We ran HSE06 on CsLiWS4 [No. 82] and found that its calculated minimum direct band gap is 2.95 eV. We ran HSE06 on half-Heusler TiPtSn and found that its calculated minimum direct band gap is 2.18 eV. When BeB2O4 [No. 9] (spin-paired calculation) is calculated with r²SCAN, the calculated minimum direct band gap is 8.52 eV. When Cd2PtO4 [Pbam] is calculated with HSE06, the calculated minimum direct band gap is 2.13 eV, the mass per unit volume is 9.43 g/cc and the decomposition energy (negative if stable) is -7 meV/atom. We ran HSE06 on LiI7O18 [P3] and found that its calculated minimum direct band gap is 3.65 eV and its calculated E_g^SOC is 3.54 eV. When CsSn [No. 88] is calculated with HSE06, the calculated minimum direct band gap is 1.36 eV. We ran HSE06 on Ge5As2Te [C2/m] and found that its calculated minimum direct band gap is 0.45 eV and its calculated E_g^SOC is 0.16 eV. We ran HSEsol on I-Cu2WS4 [I-42m] and found that its calculated minimum direct band gap is 2.81 eV, its calculated E_g^SOC is 2.45 eV, its mass per unit volume is 4.77 g/cc and its decomposition energy (negative if stable) is 62 meV/atom. In experiments on it, the optical gap is 2.1 eV (roughly, at an unstated temperature, by diffuse reflectance, on a powder). When BiCu2I5 [No. 8] is calculated with HSE06, the calculated minimum direct band gap is 1.70 eV. We ran r2SCAN+rVV10 on chalcopyrite LiInTe2 [I-42d] and found that its calculated minimum direct band gap is 1.93 eV. As measured, it has a band gap of 1.5 eV (tetragonal, direct). When tridymite-type aluminum phosphate [No. 186] is calculated with HSE06, the calculated minimum direct band gap is 7.13 eV. When AgAlP2Se6 [C2] is calculated with HSEsol, the calculated minimum direct band gap is 2.33 eV, the mass per unit volume is 4.69 g/cc and the decomposition energy (negative if stable) is -46 meV/atom.